First-principles data

| Compound | Space group | Functional | Compression modulus [GPa] | expt. |
|---|---|---|---|---|
| LiPd | P-6m2 | DFT-r2SCAN | 88 | - |
| trigonal CdCuLaP2 | #156 | DFT-r2SCAN | 71 | - |
| orthorhombic Cu7Ni5 | #65 | DFT-r2SCAN | 187 | - |
| monoclinic Ca7O32PdSn16 | #8 | DFT-r2SCAN | 76 | - |
| Ba2O | R-3m | r2SCAN+rVV10 | 28 | - |
| tetragonal GaMg6NaO8 | #123 | DFT-r2SCAN | 158 | - |
| triclinic Pr12Se28Si5 | #1 | r2SCAN+rVV10 | 59 | - |
| CuBe2GaTe4 | I-4 | DFT-r2SCAN | 57 | - |
| orthorhombic B | #58 | r2SCAN+rVV10 | 229 | bulk modulus 227 GPa (gamma-B, orthorhombic, single crystal, single-crystal XRD under pressure) |
| cubic LiMgPtSb | #216 | r2SCAN+rVV10 | 98 | - |
| cubic FeGa7Pt8Sn8 | #216 | DFT-r2SCAN | 117 | - |
| cubic Ba2CaO6Se | #225 | DFT-r2SCAN | 123 | - |
| Y3Au | Pnma | DFT-r2SCAN | 52 | - |
| trigonal Al2Co3Sc | #164 | DFT-r2SCAN | 134 | - |
| rhombohedral C2CaO6Rb2 | #166 | r2SCAN+rVV10 | 52 | - |
| tetragonal AuHg4I2 | #139 | r2SCAN+rVV10 | 33 | - |